First-principles data

[vdW-DF-C09] SnIn4O8 in C2/m, no. 12, uniaxial strain ε = -0.8% along [001]: theoretical band gap = 0.99 eV
[HSE06] CuTaSe2 in P6_3mc, no. 186 (remark: doubtful): theoretical band gap = 0.29 eV
[SevenNet-0 (machine-learned potential)] SnMoW in I4/mmm, no. 139 (remark: doubtful: it relaxed to a cell whose proportions differ from the given one's by over 8%): formation energy = 0.06 eV/atom
[HSE06] SrNiGeZn2 in Cmcm: lowest optical phonon at the zone centre (negative if imaginary) = 43.03 cm⁻¹
[HSE06+BSE] Cs2H2FCl3 in Fmm2, no. 42, ε = +2.4% along [100], all other strain components zero: binding energy of the lowest direct exciton = 1.035 eV, energy of the lowest bright exciton = 5.008 eV, refractive index at 589 nm with excitons = 1.676
[HLE17] Hg3MgS4 in P-4m2, no. 115: hole mass (harmonic mean over directions) = 0.375 m_e
[PBEsol] VLuO4 in Cmcm, no. 63 (remark: doubtful; without LO-TO splitting): highest zone-center phonon = 935 cm-1 [lab value: VLuO4 (I41/amd): highest zone-centre phonon = 900 cm⁻¹ (single crystal, polarized micro-Raman spectroscopy)]
[CAM-B3LYP] Cs2S in Fm-3m, no. 225: theoretical smallest direct gap = 6.044 eV
[optB88-vdW] BiRh4Zr4Sb3 in P-43m, no. 215: electron effective mass = 1.70 m_e
[vdW-DF-cx] In2SnS2Te2 in R3m, no. 160: density of states within about 0.2 eV of the Fermi level = 0.281 states/eV per atom
[GLLB-SC] MgPbHg2S4 in I-42m: hole mass (harmonic mean over directions) = 0.881 m_e
[GAM] Sn4PtPd3 in Pm, no. 6: density of states within about 0.2 eV of the Fermi level = 0.263 states/eV per atom
[MACE-MPA-0+D3(BJ) (machine-learned potential)] Sn4S6TeSe in P3m1, no. 156: volume = 23.8 Å³/atom
[MEAM (force field)] L10 CoPt in P4/mmm, -1% uniaxial strain along [001] (remark: without LO-TO splitting): highest zone-center phonon = 225 cm-1
[HSE06] Ni2Zr2GeSi in P4mm, no. 99, lattice fixed to that of Nb2Ni2GeSi: theoretical band gap = 0.00 eV
[PBEsol] WCu5 in P-62m: lowest optical phonon at the zone centre (negative if imaginary) = 103.7 cm⁻¹, resistivity from phonons at 300 K (in the basal plane) = 21.98 μΩ cm, resistivity from phonons at 300 K (along c) = 29.18 μΩ cm, electron-phonon coupling constant λ = 0.178, electrons' mean free path at 300 K = 9.145 nm
[PET-OMat-S (machine-learned potential)] IrAlCu2 in P4mm: shear modulus (Hill average) = 69.01 GPa, Young's modulus (Hill average) = 182.4 GPa, elastic constant C11 = 210.7 GPa, elastic constant C12 = 154.6 GPa, elastic constant C13 = 140.2 GPa, elastic constant C33 = 245.1 GPa
[rVV10] Pt4HfSe9Te in P3m1, no. 156: formation energy = -0.48 eV/atom
[HSE06] AlGa2NAs2 in Imm2: theoretical band gap = 0.40 eV
[r²SCAN] Cu2LaMg in P6_3/mmc, no. 194: resistivity from phonons at 300 K (in the basal plane) = 28.30 μΩ cm, resistivity from phonons at 300 K (along c) = 69.84 μΩ cm, electron-phonon coupling constant λ = 0.575, electrons' mean free path at 300 K = 4.088 nm
[r²SCAN] CaBa2B2O6 in R-3m, no. 166: lowest optical phonon at the zone centre (negative if imaginary) = 40.11 cm⁻¹
[r2SCAN+D3(BJ)] AgNCO in P2_1/m, no. 11, (001)-plane biaxial strain: +1%: longest distance from N to its first shell of neighbours = 1.198 Å, strain normal to the (001) plane = -0.880 %
[PET-MAD-S 1.6 (machine-learned potential)] B4AlSb3As2 in Imm2, no. 44: volume = 18.0 Å³/atom
[PBEsol] TaV2MoO6 in R3, at 5 GPa (remark: doubtful: it relaxed to a cell whose proportions differ from the given one's by over 8%; without LO-TO splitting): highest zone-center phonon = 682 cm-1